With PBEsol, we obtain for NiSeO4 (space group Cmcm) (remark: not the ground state) a V/N of 11.4 Å^3/atom. In experiments on NiSeO4 (Cmcm), the volume is 11.58 Å³/atom (diffraction).
With mTASK, we obtain for CoSe2 (space group C2/m) an electronic DOS in a window of about ±0.2 eV centered on the Fermi energy of 0.273 states/eV per atom.
With r2SCANh, we obtain for YSc2GaN4 (space group P1) (P1 order with 54% unlike pairs) (remark: doubtful: it includes the strain energy of another functional's geometry) an E_rel (reference: Cm ordering, 54% unlike pairs) of 18.93 meV/atom.
Calculations on ordered CdS0.8Te0.2 (space group I-4) with DD-RSH-CAM yield a theoretical direct gap E_g,dir of 2.075 eV. As measured, CdS0.8Te0.2 (alloy, wurtzite, P63mc) has an optical gap of 2.0 eV (film, direct allowed transition, optical transmission).